DFT results

rigid-ion Morse (force field) run on Ba3SnO5 [I4/mcm] finished: Voigt–Reuss–Hill shear modulus = 30.52 GPa, VRH-averaged elastic modulus E = 76.59 GPa, elastic constant C11 = 81.24 GPa, elastic constant C12 = 27.04 GPa, elastic constant C13 = 40.46 GPa, elastic constant C33 = 96.23 GPa
optB88-vdW run on W₂SSe₃ [P3m1], neutral tungsten vacancy (next to 6 Se), 24-atom cell (remark: doubtful: the moment doesn't fit the electron count, so bands are partly filled on this k-mesh) finished: net μ_spin per cell = 0.559 μB, largest atomic spin magnetic moment = 0.065 μB
PBE run on Na2PdC2 [P-3m1], B substituting for C, 1 in 12 (remark: doubtful: it includes the strain energy of another functional's geometry) finished: ΔE_sub = 1.58 eV
PW91 run on CsKZnS₂O₆ [R3m] finished: harmonic average of the effective mass of holes over crystal directions = 5.464 m₀, mixing energy relative to Cs₂ZnS₂O₆ and K₂ZnS₂O₆ in the R3̄m structure = 7.041 meV per atom
vdW-DF-cx run on CaZnF₄ [Cmmm], (010) slab, 14.1 Å film finished: surface energy per unit area = 0.65 J/m2
LDA run on Sb₂Te₃ [R3̄m], 2D sheet, 2 layers finished: electron affinity χ = 4.60 eV
BLYP run on NiAs-type NiSe, (101̄0) slab, 6.3 Å film finished: surface energy per unit area = 0.29 J/m2
PET-OMat-S (machine-learned potential) run on L12 ZrIr₃ [Pm3̄m], (111) slab, 4.6 Å film finished: surface energy per unit area = 2.15 J/m2
PBEsol run on fluorite-type PtAl₂, neutral aluminum vacancy, 24-atom cell, Pt-rich finished: energy of formation = 1.31 eV
r²SCAN run on AgCuS [Cmcm], (010) surface, 13.4 Å film finished: computed direct band gap = 0.934 eV [experiment: bulk AgCuS (room-temperature orthorhombic (beta), Cmc21): band gap = 0.9 eV (optical diffuse reflectance)]
PBEsol run on 2H-SiC [P6₃mc], (101̄0) slab, 5.3 Å film, hydrogen-capped finished: E_vac − E_VBM = 5.07 eV
rev-vdW-DF2 run on GaAs, (110) slab, 8.0 Å film finished: E_vac − E_VBM = 5.10 eV [experiment: ionisation energy = 5.5 eV (zinc blende, single crystal, (110) face, cleaved in UHV)]
WC run on Ti₄VCrC₄ [P1̄], sulfur at the carbon position (next to 2 Cr, 3 Ti and 1 V), 1 in 12 (remark: doubtful: it includes the strain energy of another functional's geometry) finished: ΔE_sub = 0.39 eV
PBEsol+D3 run on Bi3SbTe6 [Cm], sheet, 3 layers finished: harmonic average of the effective mass of holes over crystal directions = 0.887 m₀
r²SCAN run on Sr2Cu6P5 [Fmmm], Cl substituting for P (site 3 of 3), 1 in 10 finished: cell length a = 5.667 Å, b lattice parameter = 5.669 Å, c = 27.23 Å, mean dopant-site bond length (CN = 5) = 2.819 Å, volume change per atom = 6.506 %
PET-MAD-S 1.6 (machine-learned potential) run on B2 MgAg [Pm-3m] finished: Voigt–Reuss–Hill shear modulus = 28.71 GPa, VRH-averaged elastic modulus E = 75.11 GPa, elastic constant C11 = 80.17 GPa, elastic constant C12 = 57.74 GPa, elastic constant C44 = 52.79 GPa, Poisson's ratio νH in the Hill approximation = 0.308 [experiment: C11 = 87.2 GPa (beta', single crystal, 77 K), C12 = 56 GPa (B2, single crystal, 298 K), C44 = 47.55 GPa (single crystal, 300 K, ultrasonic pulse-echo)]
LDA run on NaIO₂F₂ [Cmcm], mercury at the sodium position, 1 in 4 finished: largest atomic spin magnetic moment = 0.673 μB
PBEsol run on TaSiAs [P4/nmm], (100) slab, 8.7 Å film finished: electronic DOS in a window of about ±0.2 eV centered on the Fermi energy = 0.476 states/eV per atom
r²SCAN run on AlGa₃As₄ [Pm3̄m] (remark: doubtful) finished: electronic DOS in a window of about ±0.4 eV centered on the Fermi energy = 0.445 states/eV per atom
r²SCAN run on SiSn [Imm2], neutral silicon on the tin site (site 2 of 3), 30-atom cell finished: mean outward relaxation of the nearest neighbours around the defect = -0.186 Å, greatest distance moved by any host atom = 0.200 Å
r²SCAN run on Ni2AsSb [P-6m2], (11-20) surface, 9.4 Å film finished: surface energy per unit area = 1.00 J/m2
RPBE run on fluorite CdF2 [Fm-3m], (111) surface, 15.8 Å film finished: computed energy gap = 3.18 eV [experiment: bulk CdF2 (Fm-3m): band gap = 7.8 eV (an indirect gap, at an unstated temperature)]
vdW-DF-cx run on W finished: average volume per atom = 15.9 Å³ per atom [experiment: volume = 15.85 Å³/atom (298 K, diffraction)]
PBEsol run on TaNbC2 [P4/mmm], Ti substituting for Ta, 12.5% Ti finished: electronic DOS in a window of about ±0.4 eV centered on the Fermi energy = 0.331 states/eV per atom
RPBE+D3 run on rock-salt SnAs [Fm-3m], (001) surface, 11.4 Å film (remark: doubtful) finished: electronic DOS in a window of about ±0.2 eV centered on the Fermi energy = 0.448 states/eV per atom
PBEsol run on CoAgCu [P3m1] (remark: not the ground state) finished: cell length a = 2.639 Å, c = 6.454 Å
PBEsol run on Cd2ZnHgTe4 [Cm] finished: average nearest-neighbor distance around Hg (CN = 4) = 2.802 Å, average nearest-neighbor distance around Zn (CN = 4) = 2.658 Å
SCAN run on Hf₃Ge₂ [P4/mbm], zirconium at the hafnium position (4-fold site), 1 in 18 (remark: doubtful: it includes the strain energy of another functional's geometry) finished: ΔE_sub = -0.21 eV
PBE run on Zr3CN2 [I4/mmm] finished: electronic DOS in a window of about ±0.2 eV centered on the Fermi energy = 0.277 states/eV per atom, Voigt–Reuss–Hill shear modulus = 164.3 GPa, VRH-averaged elastic modulus E = 401.4 GPa, elastic constant C11 = 454.6 GPa, elastic constant C12 = 166.1 GPa, elastic constant C13 = 108.2 GPa
PBEsol run on FeCoPd [I4mm], (110) slab, 5.8 Å film finished: electron work function = 4.87 eV
PBE run on NiZnSn₂ [P3̄m1], (101̄0) slab, 3.6 Å film (remark: doubtful: it includes the strain energy of another functional's geometry) finished: surface energy per unit area = 0.71 J/m2
PBE run on ZrTiGe₂ [Amm2] finished: average volume per atom = 17.9 Å³ per atom